Calculated properties

At the DFT (r2SCAN) level, Ba3(BO3)P in P63/mmc shows a volume of 22.4 Å³/atom. Measurements on Ba3(BO3)P (P63/mmc) find a volume of 22.13 Å³/atom (diffraction). At the r2SCAN+U+rVV10 level, F12MnOs2 in No. 2 shows a sizes of spin moments (with spin-orbit coupling, Mn) of 4.21 μB and a sizes of spin moments (with spin-orbit coupling, Os) of 1.27 μB. According to hybrid DFT (HSE06), Mn_Zn in IGZO in No. 63 has a transition level above valence band (+2/+1) of 0.11 eV, a transition level below conduction band (+2/+1) of 2.63 eV, a transition level above valence band (+1/0) of 1.09 eV and a transition level below conduction band (+1/0) of 1.65 eV. According to hybrid DFT (HSE06), the V_Zr-Nb_Zr associate in m-zirconium oxide (remark: the host may rearrange around Nb_Zr–v_Zr(+1); shallow levels aren't counted) has a highest stable charge of 1 e. At the r2SCAN with HSE06 band edges level, Li_Be in Be2N2Sr in No. 140 (defect formation energy minimized over growth conditions) (remark: further charges may be stable) shows a formation energy with Fermi level at valence band top (charge 0) of 1.85 eV and a formation energy with Fermi level at valence band top (charge -1) of 2.86 eV. At the hybrid DFT (HSE06) level, the (0001) surface of HgAs2 in P-3m1 (ending in Hg over As, from the bulk band edges) shows an ionization energy of 4.70 eV. At the PBE0 level, a vacancy of O next to interstitial H in α-Al2O3 in R-3c (remark: the atom fills the vacancy) shows a transition level above valence band (+3/+1) of 2.39 eV and a transition level above valence band (+1/-1) of 7.35 eV. At the r2SCAN with HSE06 band edges level, Pb_Ti in pre-perovskite lead titanium oxide in No. 87 (defect formation energy minimized over growth conditions) (remark: further charges may be stable) shows a formation energy with Fermi level at valence band top (charge 0) of 1.23 eV, a formation energy with Fermi level at valence band top (charge -1) of 3.60 eV and a formation energy with Fermi level at valence band top (charge -2) of 5.70 eV. According to DFT (r2SCAN), a random alloy of Mo0.733Ta0.267B in Cmcm has an energy of formation of -0.61 eV/atom. At the DFT (r2SCAN) level, the V_Mg-Li_Mg associate in magnesia in No. 225 (remark: the host may rearrange around Li_Mg–v_Mg(+1)) shows a transition level above valence band (+1/0) of -0.09 eV. At the DFT (r2SCAN) level, the TaV4W(100) surface in No. 216 (terminated by 2 V over W and, on the other side, terminated by Ta over 2 V) shows a mean surface energy of 3.35 J/m² and a mean tensile surface stress averaged over directions of 3.5 N/m. At the DFT (r2SCAN) level, the (10-11) surface of Ba4RhO6 in R-3c (ending in half a plane of Ba over 2 O, from the bulk band edges) (remark: The ionisation energy lies outside the usual range, so it may be wrong) shows an ionization energy of 3.96 eV.